Simulation summary

Task: estimate the r2SCAN meta-GGA result for AgZnAlS<sub>3</sub> (Cm) (at the lattice parameters of AgZnGaS<sub>3</sub>) (remark: without LO-TO splitting).
Answer: highest optical phonon frequency at Γ 474 cm^-1

Q: What does r2SCAN meta-GGA give for SrPdH<sub>6</sub> (R-3m) (uniaxially strained by -1.5% along [0001]) (remark: without LO-TO splitting)?
A: The highest optical phonon frequency at Γ is 2037 cm^-1.

Task: estimate the GAM result for Sc<sub>2</sub>O<sub>2</sub>Se (P-3m1) (remark: without LO-TO splitting).
Answer: highest optical phonon frequency at Γ 470 cm^-1

Task: estimate the r2SCAN meta-GGA result for Ba1 O8 Se2 Sr1 (R-3) (remark: without LO-TO splitting).
Answer: highest optical phonon frequency at Γ 894 cm^-1

Q: What does DFT-LDA give for SrCa<sub>2</sub>Se<sub>3</sub> (P-3m1) (remark: without LO-TO splitting)?
A: The highest optical phonon frequency at Γ is 257 cm^-1.

Q: What does HSE06 hybrid DFT give for VRuCu<sub>2</sub> (P4/mmm) (remark: without LO-TO splitting)?
A: The highest optical phonon frequency at Γ is 263 cm^-1.

Q: What does SevenNet-0 (machine-learned potential) give for CoNiZn<sub>2</sub> (P4/mmm) (remark: doubtful: it relaxed to a cell whose proportions differ from the given one's by over 8%; without LO-TO splitting)?
A: The highest optical phonon frequency at Γ is 249 cm^-1.

Q: What does r2SCAN+D3(BJ) give for InGaTe<sub>2</sub> (R3m) (remark: without LO-TO splitting)?
A: The highest optical phonon frequency at Γ is 279 cm^-1.

Q: What does HSE06 hybrid DFT give for Hf3TaO (Pm-3m) (+4.5% uniaxial strain along [110], other dimensions held) (remark: without LO-TO splitting)?
A: The highest optical phonon frequency at Γ is 463 cm^-1.

Task: estimate the PBEsol+D3(BJ) result for SrBaNI (P-6m2) (remark: without LO-TO splitting).
Answer: highest optical phonon frequency at Γ 422 cm^-1

Task: estimate the HSE12 result for YNi<sub>4</sub>In (F-43m) (remark: without LO-TO splitting).
Answer: highest optical phonon frequency at Γ 300 cm^-1

Q: What does PET-OMat-S (machine-learned potential) give for Ga<sub>3</sub>AlN<sub>4</sub> (R3m) (uniaxially strained by -1.6% along [11-20]) (remark: without LO-TO splitting)?
A: The highest optical phonon frequency at Γ is 758 cm^-1.

Q: What does DFT (PBEsol) give for ScCuSn (P63mc) (remark: without LO-TO splitting)?
A: The highest optical phonon frequency at Γ is 253 cm^-1.

Task: estimate the PET-OMAD-S (machine-learned potential) result for Pb<sub>2</sub>GeSi<sub>2</sub> (R-3m) (remark: without LO-TO splitting).
Answer: highest optical phonon frequency at Γ 490 cm^-1

Task: estimate the PET-OMat-S (machine-learned potential) result for Cu<sub>4</sub>SnSiS<sub>6</sub> (Cm) (remark: without LO-TO splitting).
Answer: highest optical phonon frequency at Γ 500 cm^-1

Task: estimate the DFT-LDA result for TiSi2-type TiGe<sub>2</sub> (ε<sub>biax</sub> = +1% in the (100) plane) (remark: without LO-TO splitting).
Answer: highest optical phonon frequency at Γ 308 cm^-1

Q: What does r2SCAN meta-GGA give for Mg<sub>2</sub>Sc<sub>2</sub>MoWO<sub>8</sub> (C2/m) (uniaxially strained by +0.75% along [010]) (remark: not the ground state; without LO-TO splitting)?
A: The highest optical phonon frequency at Γ is 656 cm^-1.

Q: What does DFT (PBEsol) give for TaCoGe (P4/nmm) (uniaxially strained by +0.75% along [001]) (remark: without LO-TO splitting)?
A: The highest optical phonon frequency at Γ is 324 cm^-1.

Task: estimate the r2SCAN meta-GGA result for Au<sub>3</sub>Ag<sub>2</sub> (Immm) (remark: without LO-TO splitting).
Answer: highest optical phonon frequency at Γ 144 cm^-1

Task: estimate the r2SCAN meta-GGA result for GaAl<sub>2</sub>PSb<sub>2</sub> (P3m1) (ε<sub>biax</sub> = +3.6% in the (0001) plane) (remark: without LO-TO splitting).
Answer: highest optical phonon frequency at Γ 416 cm^-1

In the lab, MgSiO3 (R-3) shows a highest zone-centre phonon of 802 cm⁻¹ (powder, 293 K, Raman spectroscopy).
Q: What does DFT-LDA give for MgSiO<sub>3</sub> (R32) (remark: without LO-TO splitting)?
A: The highest optical phonon frequency at Γ is 833 cm^-1.

As measured, unstrained SrCuO2 (Cmcm) has a highest zone-centre phonon of 580 cm⁻¹ (single crystal, polarized far-infrared reflectivity fit).
Task: estimate the r2SCAN meta-GGA result for infinite-layer SrCuO2 (P4/mmm) (+2.25% shear strain between [110] and [001]) (remark: without LO-TO splitting).
Answer: highest optical phonon frequency at Γ 515 cm^-1

Q: What does MACE-MPA-0 (machine-learned potential) give for epsilon1-Cu<sub>3</sub>Ge (Pmmn) (uniaxially strained by -1.5% along [001]) (remark: without LO-TO splitting)?
A: The highest optical phonon frequency at Γ is 209 cm^-1.

Q: What does MACE-MPA-0 (machine-learned potential) give for Ti6BAs2 (P-62m) (remark: without LO-TO splitting)?
A: The highest optical phonon frequency at Γ is 391 cm^-1.

Q: What does HSE06 hybrid DFT give for TaW2Ga (P4/mmm) (remark: without LO-TO splitting)?
A: The highest optical phonon frequency at Γ is 237 cm^-1.

Task: estimate the r2SCAN meta-GGA result for La<sub>2</sub>PdSi<sub>3</sub> (Pmm2) (ε<sub>biax</sub> = +2% in the (001) plane) (remark: without LO-TO splitting).
Answer: highest optical phonon frequency at Γ 394 cm^-1

Q: What does PBEsol+D3(BJ) give for RbMg<sub>4</sub>P<sub>2</sub>As (P4/mmm) (+3.6% strain along the [100] axis, no transverse cell relaxation) (remark: without LO-TO splitting)?
A: The highest optical phonon frequency at Γ is 366 cm^-1.

Task: estimate the DFT-LDA result for In2Se (P-3m1) (-1.5% biaxial strain in the (11-20) plane) (remark: without LO-TO splitting).
Answer: highest optical phonon frequency at Γ 141 cm^-1

Q: What does HSE06 hybrid DFT give for ZrCrN (P4/nmm) (remark: without LO-TO splitting)?
A: The highest optical phonon frequency at Γ is 554 cm^-1.

Experimentally, MoSSe (Janus 2H-type monolayer, P3m1) has a highest zone-centre phonon of 441 cm⁻¹ (monolayer, 298 K, Raman).
Q: What does CHGNet 0.3.0+D3(BJ) (machine-learned potential) give for MoSSe (Cm) (ε<sub>biax</sub> = +2.25% in the (100) plane) (remark: without LO-TO splitting)?
A: The highest optical phonon frequency at Γ is 383 cm^-1.

Q: What does MACE-MPA-0+D3(BJ) (machine-learned potential) give for GaCl<sub>2</sub>I (P-1) (external pressure of 0.5 GPa) (remark: without LO-TO splitting)?
A: The highest optical phonon frequency at Γ is 392 cm^-1.

Q: What does HSE12 give for BaMg<sub>4</sub>Ge<sub>2</sub>Si (P4/mmm) (remark: without LO-TO splitting)?
A: The highest optical phonon frequency at Γ is 316 cm^-1.